Calculations on tetragonal PbTiO3 (space group P4mm, No. 99) (uniaxial [001] strain of +3%) with PBE (remark: doubtful: it relaxed to a cell whose proportions differ from the given one's by over 8%) yield a conduction-band effective mass of 1.00 m_e.

Calculations on Ru3Ni5Ge2Si2 (space group P3m1, No. 156) with PBEsol yield a ΔHf of -0.36 eV/atom.

With PBEsol, we obtain for InAgO (space group Cmme, No. 67) a DOS near EF (about ±0.4 eV) of 0.148 states/eV per atom.

Calculations on wurtzite BeO (space group P63mc, No. 186) (uniaxial [11-20] strain of +3%) with PBEsol yield an avg. transverse strain εT of -0.617 %.

Calculations on ordered Al0.75Ga0.25N (space group P3m1, No. 156) with PBEsol yield a cell volume per atom of 10.7 Å^3/atom.

Calculations on B2 AuCd with PBE+D4 yield a cell volume per atom of 18.6 Å^3/atom. Experiment gives AuCd (Pm-3m) a volume of 18.30 Å³/atom (diffraction).

With PBE, we obtain for Ge2BiSb3Te8 (space group Cm, No. 8) a shortest Bi nearest-neighbour distance of 3.083 Å and a longest center-to-vertex distance in the Bi coordination polyhedron of 3.315 Å.

Calculations on Pb4Sn2P2O13 (space group Imm2) with optB88-vdW yield a conduction-band effective mass of 0.27 m_e.